When Y6IrO12 (space group R-3) (+3% strain applied along the [0001] axis) is calculated with r²SCAN (remark: doubtful), the conduction-band effective mass is 2.26 mₑ.
We ran HSE on Mg3CdTi4N8 (space group P1) and found that its calculated band-gap energy is 3.22 eV.
As measured, Cd2ZnSe3 (alloy, P63mc) has a band gap of 1.99 eV (295 K, photoluminescence). When Cd2ZnSe3 (space group P3m1) is calculated with revPBE0, the calculated minimum vertical band gap is 2.423 eV.
In the lab, In2Te3 (F-43m) at ambient pressure shows a volume of 35.18 Å³/atom (diffraction). When Bi2Te3-type In2Te3 (space group R-3m) (at 2 GPa) is calculated with DFT-LDA, the mean atomic volume is 28.1 Å³ per atom.